At the r2SCAN+D3(BJ) level, ordered LiBa0.5Sr0.25Ca0.25Bi (space group C2/m) (remark: doubtful: it includes the strain energy of another functional's geometry) shows an excess enthalpy over a mechanical mixture of P-3m1 Li2BaSrBi2 and P-3m1 Li2BaCaBi2 of 6.039 meV atom⁻¹. According to HSE06 hybrid DFT, Au3TaS4 (space group P-43m) has a G_H of 19.12 GPa, an aggregate Young's modulus Y (VRH) of 48.54 GPa, a single-crystal elastic constant C11 of 73.48 GPa, a single-crystal elastic constant C12 of 15.86 GPa, a single-crystal elastic constant C44 of 14.45 GPa and a polycrystalline Poisson's ratio ν (Hill average) of 0.269. According to DFT (PBEsol), a neutral Cr vacancy in Mo3Cr (space group Pm-3n) (32-atom supercell, Mo-rich conditions) has a defect formation enthalpy ΔH_f of 3.3 eV. According to HISS, a (10-10) slab of In3Se (space group R-3m) (4.5 Å slab) (remark: doubtful: it includes the strain energy of another functional's geometry) has a γ_surf of 0.3 J/m^2. According to r2SCAN meta-GGA, In2Al5P2As5 (space group Cm) has a lattice parameter a of 17.65 Å, a lattice parameter b of 4.050 Å and a cell parameter along the c axis of 9.947 Å. According to HSE06 hybrid DFT, Cd5ZnSTe5 (space group Pmm2) has a lattice parameter a of 4.512 Å, a lattice parameter b of 4.512 Å and a cell parameter along the c axis of 19.13 Å. At the HSE06 hybrid DFT level, ZrMnP (space group Pnma) shows a magnetization M of 0.8 Bohr magnetons per atom. In experiments on it, the net moment is 0.633 μB/atom (at 50 K, by magnetometry, on a single crystal). According to r2SCAN+D3(BJ), Mo2VSe6 (space group Cm) has a density of states within about 0.4 eV of the Fermi energy of 0.384 states/eV per atom. At the r2SCAN+SOC level, a (001) slab of Ta8Pt (space group Fmmm) (20.5 Å slab) shows a density of states within about 0.2 eV of the Fermi energy of 0.911 states/eV per atom. According to r2SCAN meta-GGA, a (110) slab of Mg4ZrZn5 (space group P4/mmm) (4.5 Å slab) has a mean nearest-neighbor separation of 2.754 Å, a slab thickness between the outermost nuclei of 3.380 Å and a smallest interatomic separation of 2.717 Å. According to DFT (PBEsol), a (110) slab of WCo2Al (space group P4/mmm) (9.6 Å slab) has a workfunction of 4.8 eV. At the DFT (PBEsol) level, OsRu8As6 (space group R-3) shows a density of states within about 0.4 eV of the Fermi energy of 0.718 states/eV per atom and an excess enthalpy over a mechanical mixture of P-3m1 Ru3As2 and P-3m1 Os3As2 of 0.079 meV atom⁻¹. At the TM level, BaPbSrCaTe4 (space group P2/m) shows a cell volume per atom of 37 Å³/atom. According to HSE06 hybrid DFT, Bi2MoO6 (space group P4_2/mnm) has a computed largest eigenvalue gap in the neighborhood of the Fermi level of 1.685 eV and a computed ε(lowest unoccupied) − ε(highest occupied) of 1.685 eV. Experiment gives Bi2MoO6 (Pca21) an optical gap of 2.66 eV (powder, diffuse reflectance Tauc plot). At the r2SCAN+D3(BJ) level, Bi incorporated on the Pt sublattice (site 3 of 3) in VPt3Se5Te3 (space group P3m1) (substituted fraction x = 1/9) shows a density of states within about 0.4 eV of the Fermi energy of 0.392 states/eV per atom, an electron spin polarization in an energy window around E_F of 40.79 %, a net magnetic moment of the simulation cell (spin only) of 4.941 μ_B and a largest atomic spin magnetic moment of 1.922 μ_B. According to DFT-LDA, a neutral In vacancy (site 4 of 4) in ordered In0.8Ga0.2As0.6Sb0.4 (space group Cm) (supercell size: 30 atoms, reference: pure elements) (remark: doubtful: it includes the strain energy of another functional's geometry) has a defect formation enthalpy ΔH_f of 3.1 eV. At the vdW-DF-C09 level, sodalite-type Mg4P6N12S shows a computed largest eigenvalue gap in the neighborhood of the Fermi level of 5.040 eV and a computed ε(lowest unoccupied) − ε(highest occupied) of 5.040 eV. At the WC level, Mn2Au3 (space group Fmmm) shows a density of states within about 0.4 eV of the Fermi energy of 0.475 states/eV per atom and a largest atomic spin magnetic moment of 3.840 μ_B. According to DFT (PBEsol), ZnPbSe2 (space group P4/mmm) (remark: doubtful) has a refractive index n (λ = 589 nm) of 3.189. At the optB88-vdW level, Pt incorporated on the Ir sublattice in A15 Mo3Ir (substituted fraction x = 1/8) shows a density of states within about 0.4 eV of the Fermi energy of 1.089 states/eV per atom. At the DFT (PBEsol) level, VW2Si6 (space group Immm) shows an E_f of -0.5 eV per atom. According to r2SCAN+SOC, a (001) slab of ordered Hf0.4Zr0.6N (space group I4/mmm) (11.3 Å slab) (remark: doubtful: it includes the strain energy of another functional's geometry) has a γ_surf of 1.6 J/m^2. According to HSE06 hybrid DFT, a neutral O interstitial in BaMg2FeH8 (space group P-3m1) (36-atom cell) has a computed largest eigenvalue gap in the neighborhood of the Fermi level of 3.684 eV and a computed ε(lowest unoccupied) − ε(highest occupied) of 3.684 eV. At the r2SCAN+D3(BJ)-ATM level, a (10-10) slab of Sr2Zn6Ga3 (space group P-62m) (20.0 Å slab) (remark: doubtful: it includes the strain energy of another functional's geometry) shows a γ_surf of 0.9 J/m^2. According to DFT-LDA, a neutral F interstitial in PdTl2F5 (space group P4/mmm) (32-atom cell) (remark: doubtful: the k-mesh, or the interpolation on it, may be too coarse) has a density of states within about 0.4 eV of the Fermi energy of 0.131 states/eV per atom. At the r2SCAN meta-GGA level, a (110) slab of ScNbRuRh (space group F-43m) (6.7 Å slab) shows a computed band gap of 0.0 eV. According to HSE06 hybrid DFT, Mo2Si5C7 (space group R3m) has a density of states within about 0.4 eV of the Fermi energy of 0.202 states/eV per atom. According to HSE06 hybrid DFT, Pt5Au (space group P4/mmm) has a density of states within about 0.4 eV of the Fermi energy of 0.980 states/eV per atom. At the v2-sregTM level, a neutral Ge-on-Cr antisite in V6CrGe (space group Pm-3) (32-atom supercell) shows a density of states within about 0.4 eV of the Fermi energy of 0.974 states/eV per atom. At the MGGAC level, a (010) slab of Cs2GeSeTe (space group P2_1/m) (8.8 Å slab) shows an ionisation energy of 3.4 eV. At the MACE-MPA-0 (machine-learned potential) level, a neutral Co vacancy (next to 4 Co, 4 Ni and 4 Ru) in RuCo4Ni2 (space group I4mm) (supercell size: 35 atoms, reference: pure elements) shows a defect formation enthalpy ΔH_f of 1.6 eV. At the DFT (PBEsol) level, Al incorporated on the Zn sublattice in ordered Mg0.5Zn0.5S (space group Pmn2_1) (substituted fraction x = 1/16) shows a ΔE_sub of 1.0 eV.